{"compound": "MoN2Ti", "space_group": "P63/mmc", "method": "DFT (PBE)", "lattice parameter a [angstrom]": 2.862, "lattice constant c [angstrom]": 11.18}
{"compound": "ordered Ge0.5Si0.5O2", "space_group": "Cmmm", "system": "(100) face, 9.2-Å-thick slab", "method": "HSE06@PBE", "theoretical minimum direct band gap [eV]": 4.234}
{"compound": "ordered Ge1.5Si1.5N4", "space_group": "P-6", "system": "C_N defect (next to 1 Ge and 2 Si), 1 in every 24 substituted", "method": "revPBE", "remark": "doubtful: it includes the strain energy of another functional's geometry", "substitutional energy [eV]": 2.85}
{"compound": "anatase HfO2", "space_group": "I41/amd", "measured": "HfO2 (P21/c): volume 11.53 Å³/atom (diffraction)", "method": "SevenNet-0 (machine-learned potential)", "cell volume per atom [A^3/atom]": 14.2}
{"compound": "CdIn13As8Sb6", "space_group": "P1", "method": "r2SCAN meta-GGA", "theoretical HOMO-LUMO energy gap ΔEHL [eV]": 0.000}
{"compound": "ZrSn2GeO8", "space_group": "I-4", "method": "DFT-LDA", "ΔEf [eV atom⁻¹]": -2.30}
{"compound": "Cd3SSe2", "space_group": "P-3m1", "system": "(10-10) face, 6.8-Å-thick slab", "method": "DFT (PBEsol)", "ionization energy [eV]": 4.31}
{"compound": "GeSiTa", "space_group": "P3212", "system": "(0001) face, 6.7-Å-thick slab", "method": "DFT (PBE)", "N(E) within ~0.2 eV of EF [states/eV per atom]": 0.732}
{"compound": "GeSi3Sn2", "space_group": "Imm2", "system": "(100) face, H-passivated thin film, t = 8.3 Å", "method": "RPBE", "ionization energy [eV]": 4.43}
{"compound": "hcp Sc", "space_group": "P63/mmc", "system": "(10-11) surface, 5.0 Å film", "method": "r2SCAN meta-GGA", "surface energy σ [J m⁻²]": 1.24}
{"compound": "Pb3S2Se", "space_group": "I4/mmm", "system": "(110) face, 6.1-Å-thick slab", "method": "DFT (PBEsol)", "ionization energy [eV]": 4.51}
{"compound": "BCT-OZn", "system": "(100) face, 11.0-Å-thick slab", "measured": "OZn (P63mc): ionisation energy 7.3 eV (n-type, depends on adsorbed gases)", "method": "r2SCAN+D3(BJ)", "ionization energy [eV]": 5.77}
{"compound": "Sb2SeTe2", "space_group": "R3m", "method": "MACE-MPA-0+D3(BJ) (machine-learned potential)", "ΔEf [eV atom⁻¹]": -0.19}
{"compound": "Al4P3As", "space_group": "Amm2", "system": "Te substituting for As, under -1.2% of biaxial strain in the (001) plane, 1 in 4", "method": "PET-OMat-S (machine-learned potential)", "substitutional energy [eV]": 0.75}
{"compound": "AlBBe", "system": "thin (110)-oriented layer, ~9 Å thick, outermost Al replaced by Zn", "method": "DFT (PBEsol)", "electron work function [eV]": 4.96}
{"compound": "HfVO4", "space_group": "P-421m", "method": "DFT (PBEsol)", "N(E) within ~0.4 eV of EF [states/eV per atom]": 0.353, "spin polarization ratio near the Fermi energy [%]": 95.14, "highest spin magnetic moment among all atomic sites [μ_B]": 0.792}
{"compound": "WC-type CCr", "system": "(11-20) face, 8.0-Å-thick slab", "method": "PW91", "remark": "doubtful", "electron work function [eV]": 4.26}
{"compound": "AuCoIn4", "space_group": "R-3m", "method": "MACE-MPA-0 (machine-learned potential)", "ΔEf [eV atom⁻¹]": -0.11}
{"compound": "ordered MgS0.5Se0.5", "space_group": "R3m", "system": "(11-20) face, 18.2-Å-thick slab", "method": "PW91", "remark": "doubtful: it includes the strain energy of another functional's geometry", "surface energy σ [J m⁻²]": 0.49}
{"compound": "Ba2Cl3F", "space_group": "Pmc21", "method": "DFT (PBEsol)", "orientationally averaged electronic relative permittivity εr,∞": 3.265, "n∞ (orientational average)": 1.807}
{"compound": "AsGaInN", "system": "thin (11-20)-oriented layer, around 7 Å in thickness, indices relative to the ordered structure's axes, outermost As exchanged for Sb", "method": "DFT-LDA", "theoretical minimum direct band gap [eV]": 0.444}
{"compound": "ordered AlP0.5As0.5", "space_group": "R3m", "system": "neutral V_As defect, biaxially strained by +1.2% in the (0001) plane ({111} in cubic notation), cell of 28 atoms, elemental reference states", "method": "DFT (PBEsol)", "ΔEf [eV]": 4.10}
{"compound": "ordered Ga1.5Al0.5O3", "space_group": "Cm", "method": "DFT (PBEsol)", "cell volume per atom [A^3/atom]": 10.3}
{"compound": "InBi", "space_group": "P4/nmm", "system": "(100) surface, 14.9 Å film", "method": "DFT (PBE)", "electron work function [eV]": 4.03}
{"compound": "ordered In0.5Ga0.5P0.5As0.5", "space_group": "R3m", "method": "r2SCAN meta-GGA", "lattice parameter a [angstrom]": 4.088, "lattice constant c [angstrom]": 40.24}
{"compound": "ordered PbTe0.5Se0.5", "space_group": "Pmc21", "system": "(110) face, 12.9-Å-thick slab", "method": "PET-OMat-S (machine-learned potential)", "surface energy σ [J m⁻²]": 0.10}
{"compound": "GaLiSe2", "space_group": "R3m", "system": "(11-20) face, 10.1-Å-thick slab", "method": "PET-OMAD-S (machine-learned potential)", "surface energy σ [J m⁻²]": 0.26}
{"compound": "HfPtSi", "space_group": "Pnma", "system": "(010) face, 7.7-Å-thick slab", "method": "DFT (PBEsol)", "electron work function [eV]": 4.63}
{"compound": "wurtzite ZnS", "space_group": "P63mc", "system": "(11-20) surface, 3.8 Å film", "measured": "ZnS (phase not stated): ionisation energy 7.5 eV", "method": "PBE+D3", "ionization energy [eV]": 6.29}
{"compound": "zinc-blende Si0.5Ge0.5", "method": "DFT (PBEsol)", "cell volume per atom [A^3/atom]": 21.5}
{"compound": "As3Hg2I", "space_group": "C2/c", "method": "DFT (PBE)", "arithmetic mean of the Voigt and Reuss shear moduli [GPa]": 15.05, "polycrystalline Young's modulus (Hill) [GPa]": 39.13, "VRH Poisson's ratio": 0.300, "longitudinal wave velocity of the polycrystalline aggregate [km/s]": 2.686, "vt (polycrystal) [km/s]": 1.435}
{"compound": "CoFe4", "space_group": "I4/mmm", "system": "(001) face, 14.3-Å-thick slab", "method": "DFT (PBE)", "surface energy σ [J m⁻²]": 2.62}